* ferruccite (sodium borofluoride), +2.4% strain applied along the [001] axis: GGA-PBEsol lowest optical phonon frequency at Γ (imaginary shown as negative) 50.41 cm^-1, average electronic part of the relative permittivity 1.774, direction-averaged n(0) 1.332; vs experiment: unstrained NaBF4 (Cmcm): refractive index 1.3068 (at 589 nm, greatest principal value, optical mineralogy)
* TiCoCu$_4$ intermetallic (F$\bar{4}$3m): MACE-MPA-0 (machine-learned potential) lowest optical phonon frequency at Γ (imaginary shown as negative) 47.31 cm^-1